tetragonal Ca3Zn2Ga in P4/mmm, ε_biax = -0.5% in the (100) plane
functional: HSE
remark: without LO-TO splitting
highest-frequency Γ mode without LO–TO splitting: 185 cm^-1

trigonal Hf3C2N in P-3m1, strained +5.4% in shear between [0001] and [1-100]
functional: r²SCAN
remark: without LO-TO splitting
highest-frequency Γ mode without LO–TO splitting: 683 cm^-1

rhombohedral Lu2C3N6 in R-3c
functional: HSE
remark: without LO-TO splitting
highest-frequency Γ mode without LO–TO splitting: 2308 cm^-1
measured: highest zone-centre phonon 2080 cm⁻¹ (infrared)

triclinic GaBrI2 in P-1, 8 GPa
functional: HSE06+D3
remark: without LO-TO splitting
highest-frequency Γ mode without LO–TO splitting: 305 cm^-1

rhombohedral PtNi in R-3m, ε_biax = +1% in the (11-20) plane
functional: HSE
remark: without LO-TO splitting
highest-frequency Γ mode without LO–TO splitting: 215 cm^-1

trigonal silicon carbide in P3m1, ε_[11-20] = -3%, uniaxial
functional: HSE
remark: without LO-TO splitting
highest-frequency Γ mode without LO–TO splitting: 972 cm^-1
measured: unstrained SiC (3C (zinc blende), F-43m): highest zone-centre phonon 797.5 cm⁻¹ (292 K, FTIR reflectance)

chalcopyrite CuBSe2, ε_biax = +0.5% in the (001) plane
functional: GGA-PBEsol
remark: without LO-TO splitting
highest-frequency Γ mode without LO–TO splitting: 581 cm^-1

MgGe2HgTe4 in P2/m
functional: PET-OMat-S (machine-learned potential)
remark: without LO-TO splitting
highest-frequency Γ mode without LO–TO splitting: 190 cm^-1

half-Heusler HfPtGe, ε_[001] = +3.6%, uniaxial
functional: r²SCAN
remark: without LO-TO splitting
highest-frequency Γ mode without LO–TO splitting: 182 cm^-1

rhombohedral In5NP2As2 in R3m, 4 GPa
functional: GFN1-xTB (tight binding)
remark: without LO-TO splitting
highest-frequency Γ mode without LO–TO splitting: 463 cm^-1

C15 TiCo2, ε_biax = +2% in the (110) plane
functional: r²SCAN
remark: without LO-TO splitting
highest-frequency Γ mode without LO–TO splitting: 367 cm^-1

rhombohedral Cd3Hg2S4Te in R3m
functional: PET-MAD-S 1.6 (machine-learned potential)
remark: without LO-TO splitting
highest-frequency Γ mode without LO–TO splitting: 289 cm^-1

tetragonal V4MoAl in P4/mmm, 4 GPa
functional: GGA-PBEsol
remark: without LO-TO splitting
highest-frequency Γ mode without LO–TO splitting: 361 cm^-1

Cd2Sn2As2BiSb in C2
functional: r²SCAN
remark: without LO-TO splitting
highest-frequency Γ mode without LO–TO splitting: 202 cm^-1

trigonal SrMg2P2O8 in P-3
functional: PET-MAD-S 1.6 (machine-learned potential)
remark: without LO-TO splitting
highest-frequency Γ mode without LO–TO splitting: 1171 cm^-1

Al4NP2Sb in P-4m2, +1.6% biaxial strain in the (110) plane
functional: r²SCAN
remark: without LO-TO splitting
highest-frequency Γ mode without LO–TO splitting: 496 cm^-1

PbCl4 in C2/c, at 1.5 GPa
functional: MACE-MPA-0+D3(BJ) (machine-learned potential)
remark: without LO-TO splitting
highest-frequency Γ mode without LO–TO splitting: 316 cm^-1

trigonal BaSrCa2O2Te2 in P3m1, ε_biax = +3.6% in the (0001) plane
functional: r²SCAN
remark: without LO-TO splitting
highest-frequency Γ mode without LO–TO splitting: 557 cm^-1

tetragonal Fe2Ni3 in I4/mmm
functional: MACE-MPA-0 (machine-learned potential)
remark: without LO-TO splitting
highest-frequency Γ mode without LO–TO splitting: 249 cm^-1

orthorhombic MgCd2ZnSTe3 in Amm2
functional: r²SCAN
remark: without LO-TO splitting
highest-frequency Γ mode without LO–TO splitting: 287 cm^-1

Ba2ScRuO6 in Fm-3m
functional: HSE
remark: not the ground state; without LO-TO splitting
highest-frequency Γ mode without LO–TO splitting: 781 cm^-1

orthorhombic Ca2Ga3 in Immm
functional: GGA-PBEsol
remark: without LO-TO splitting
highest-frequency Γ mode without LO–TO splitting: 209 cm^-1

orthorhombic BeSiAs2 in Pna21
functional: GGA-PBEsol
remark: without LO-TO splitting
highest-frequency Γ mode without LO–TO splitting: 541 cm^-1

Ba2IrZnO6 in Fm-3m
functional: r²SCAN
remark: not the ground state; without LO-TO splitting
highest-frequency Γ mode without LO–TO splitting: 733 cm^-1